When a (101)-oriented surface of Co5Hf4Y [P4/mmm] (film 9.2 angstroms in thickness) is calculated with r2SCAN meta-GGA, the magnetic moment is 0.4 μB per atom.

We ran DFT (PBEsol) on a (001)-oriented surface of Cr2Pt8V [Immm] (film 11.5 angstroms in thickness) and found that its magnetic moment is 0.5 μB per atom.

We ran N12 on Co3Ni3Pd2 [R3m] and found that its magnetic moment is 0.9 μB per atom.

We ran HSE06 hybrid DFT on ilmenite nickel titanium oxide and found that its magnetic moment is 0.4 μB per atom. As measured, it has a saturation moment per atom of 0.446 μB (in a saturating field, 1.5 K, pulsed-field magnetisation).

When AuCoCuNNi [Pmmm] is calculated with HSE06 hybrid DFT, the magnetic moment is 0.3 μB per atom.

When the (001) surface of VAlF5 [Immm] (7.6 Å film) is calculated with r2SCAN meta-GGA, the magnetic moment is 0.4 μB per atom.

When a (11-20)-oriented surface of AgCu4Ni [P-3m1] (film 7.8 angstroms in thickness) is calculated with HSE06 hybrid DFT, the magnetic moment is 0.1 μB per atom.

When a (11-20)-oriented surface of IrLaO6Sb [P312] (film 7.9 angstroms in thickness) is calculated with HSEsol, the magnetic moment is 0.1 μB per atom.

When a (100)-oriented surface of Cs2F4V [I4/mmm] (film 10.6 angstroms in thickness) is calculated with HSE06 hybrid DFT (remark: not the ground state), the magnetic moment is 0.4 μB per atom.

When the (11-20) surface of SrCuO6I [P312] (10.3 Å film) is calculated with HISS, the magnetic moment is 0.1 μB per atom.

When a (101)-oriented surface of Ga2TiZr2 [P4/mbm] (film 9.9 angstroms in thickness) is calculated with r2SCAN meta-GGA, the magnetic moment is 0.4 μB per atom.

When a 2D sheet of Se10Sn3V2 [C2/m] (2-layer slab) is calculated with r2SCAN+D3(BJ), the magnetic moment is 0.1 μB per atom.

When a (010)-oriented surface of AgCoF4 [Cmmm] (film 3.6 angstroms in thickness) is calculated with r2SCAN+rVV10 (remark: not the ground state), the magnetic moment is 0.7 μB per atom.

We ran DFT (PBEsol) on a (110)-oriented surface of Al5Co4Mn [P4/mmm] (film 6.0 angstroms in thickness) and found that its magnetic moment is 0.3 μB per atom.

We ran DFT (PBEsol) on a (100)-oriented surface of CoPt3 [I4/mmm] (film 5.7 angstroms in thickness) and found that its magnetic moment is 0.7 μB per atom.

When a (001)-oriented surface of C3Cr2Ti2 [C2/m] (film 14.4 angstroms in thickness) is calculated with DFT (PBEsol), the magnetic moment is 0.2 μB per atom.

When a (110)-oriented surface of O4TiV [C2221] (film 4.6 angstroms in thickness) is calculated with r2SCAN+D3(BJ), the magnetic moment is 0.2 μB per atom.

We ran r2SCAN meta-GGA on a (110)-oriented surface of Co2Ni2Pd [I4/mmm] (film 5.4 angstroms in thickness) and found that its magnetic moment is 1.2 μB per atom.

We ran r2SCAN meta-GGA on a (11-20)-oriented surface of Ir2O6Y [P-31m] (film 10.4 angstroms in thickness) (remark: not the ground state; doubtful: the cells may differ in a second way, such as a distortion that only some of them made, so their differences needn't come from the stated change) and found that its magnetic moment is 0.1 μB per atom.

When a (0001)-oriented surface of Co2NbNi [R-3m] (film 18.5 angstroms in thickness) is calculated with vdW-DF2, the magnetic moment is 0.2 μB per atom.

When a (0001)-oriented surface of Co2Si3 [P-3m1] (film 18.5 angstroms in thickness) is calculated with PBEsol+SOC, the magnetic moment is 0.1 μB per atom.

When Ni5Pd2Pt2 [C2/m] is calculated with DFT-LDA, the magnetic moment is 0.5 μB per atom.

We ran DFT (PBEsol) on a (11-20) surface slab of CoCu3Ni (t ≈ 7 Å, outermost Co atoms replaced with Pt) and found that its magnetic moment is 0.3 μB per atom.

We ran DFT-LDA on Al12Co2IrPt [Pm] and found that its magnetic moment is 0.1 μB per atom.